| Formula | Symmetry | System | experiment | Functional | Remark | Result |
|---|---|---|---|---|---|---|
| orthorhombic Sc2GeO5 | Pnma, #62 | (101) slab | - | DFT (r2SCAN) | - | surface energy 0.86 J/m2 |
| tetragonal ZnAl4As4Te | I-4, #82 | - | - | DFT (r2SCAN) | - | volume 24.0 Å^3/atom |
| orthorhombic RbAlGeO4 | Pna2_1, #33 | - | - | DFT (r2SCAN) | - | magnetic moment per atom 0.00 μB per atom |
| hexagonal thallium cadmium oxide Tl2CdO2 | P6_3mc, #186 | - | - | hybrid DFT (HSE06) | - | calculated band gap 1.16 eV |
| rhombohedral BaCu6HgIn6O14 | R-3, #148 | (12-32) slab | - | DFT (r2SCAN) | - | surface energy 0.67 J/m2 |
| Ti2Ru2Rh2Ga3 | I4/mmm | - | - | DFT (r2SCAN) | - | incompressibility 202 GPa |
| tetragonal tantalum oxide Ta5O8 | P4/m, #83 | - | - | r2SCAN+rVV10 | - | volume 13.4 Å^3/atom |
| tetragonal NdMgGa2 intermetallic | I4_1/amd, #141 | (112) slab | - | DFT (r2SCAN) | - | work function φ 3.85 eV |
| orthorhombic LaScO3 | Pnma, #62 | - | band gap 6.0 eV (onset of optical conductivity) | DFT (r2SCAN) | - | calculated band gap 4.50 eV |
| beta-GaSe | P63/mmc | - | GaSe (P-6m2): bulk modulus 34 GPa (give or take 2, by compression) | r2SCAN+D4 | - | incompressibility 31 GPa |
| monoclinic yttrium aluminum bromide YAlBr6 | C2/c, #15 | - | - | PBEsol, at the ground state's structure | - | estimated energy separation from the Ce³⁺ 5d state to the conduction band minimum 1.08 eV |
| triclinic W4Te11SeO48 | P-1, #2 | - | - | r2SCANh | - | calculated band gap 3.12 eV |
| tetragonal GeS2 | P4_2/nmc, #137 | - | GeS2 (orthorhombic, Fdd2): density 2.94 g/cm³ (single crystal) | r2SCAN+D4 | - | calculated density 3.27 g/cm^3 |
| monoclinic lithium cadmium indium sulfide LiCdInS3 | C2/m, #12 | - | - | HSE06+D3 | - | magnetic moment per atom 0.00 μB per atom |
| perovskite SrHfS3 | Pnma, #62 | - | - | hybrid DFT (HSE06) | - | calculated minimum direct energy gap 2.32 eV |
| tetragonal ordered Ge0.5Si0.5Se2 | I-4, #82 | - | - | r2SCAN+rVV10, without spin-orbit coupling, over all directions | - | average electron effective mass 0.63 m0 |
| Co5Ni4Al11 | R-3m | - | - | DFT (r2SCAN) | - | calculated density 5.54 g/cm^3; formation energy with respect to competing phases 5 meV/atom; E_coh 4.67 eV atom⁻¹; DOS at the Fermi level 0.21 per eV per atom |
| monoclinic Zr8O2N3 | C2/m, #12 | V_N (q = 0) | - | DFT (r2SCAN) | - | total magnetic moment change ΔM upon vacancy formation 0.00 μB |
| CdIr2Se4 | Fd-3m | (111) surface | - | DFT (r2SCAN) | - | surface energy 0.95 J/m2 |
| Bi2OF4 | Cmcm | - | - | r2SCAN+rVV10 | - | incompressibility 105 GPa |
| hexagonal molybdenum iridium silicide Mo3Ir3Si | P6_3/m, #176 | - | - | r2SCAN+rVV10 | - | G-modulus 114 GPa; Young modulus 305 GPa |
| rhombohedral La3YRu6Os2 intermetallic | R-3m, #166 | - | - | DFT (r2SCAN) | - | heat of formation -0.15 eV atom⁻¹ |
| trigonal KLi11Au6Sn6 intermetallic | P-3m1, #164 | - | - | r2SCAN+rVV10 | - | magnetic moment per atom 0.00 μB per atom |
| monoclinic bismuth tantalum oxide Bi7Ta3O18 | C2/m, #12 | - | - | DFT (r2SCAN) | - | magnetic moment per atom 0.00 μB per atom |
| tetragonal barium strontium antimonide BaSrSb | I4/mmm, #139 | (001) slab | - | r2SCAN+rVV10 | - | surface energy 0.44 J/m2 |
| Ba3PO2N2H | P21/c | (110) surface | - | HSE06, as a correction to r2SCAN | about 0.7 eV less on a face of like energy | HSE06 electron affinity -0.55 eV; HSE06 E_vac − E_VBM at the most stable surface 3.12 eV |
| rhombohedral magnesium aluminum oxide Mg8Al16O31 | R3m, #160 | V_Al (q = 0) | - | DFT (r2SCAN) | - | total magnetic moment change ΔM upon vacancy formation 1 μB |
| triclinic Bi3HfGeTa11O36 | P1, #1 | (20-1) slab | - | DFT (r2SCAN) | - | surface energy 0.95 J/m2 |
| tetragonal thallium gallium aluminum arsenide TlGa8Al7As16 | I-42m, #121 | - | - | hybrid DFT (HSE06) | - | heat of formation -0.48 eV atom⁻¹ |
| orthorhombic aluminum fluoride AlF3 | Cmmm, #65 | - | - | DFT (r2SCAN) | - | magnetic moment per atom 0.00 μB per atom |
| LaMgSn | Pnma | (112) surface | - | DFT (r2SCAN) | - | work function φ 3.46 eV |
| rhombohedral NaTi3C2O2 | R-3m, #166 | - | - | DFT (r2SCAN) | - | E_surf for the lowest-energy termination of the most easily formed face 1.15 J/m2; work function of the most stable termination of the lowest-energy surface 2.59 eV |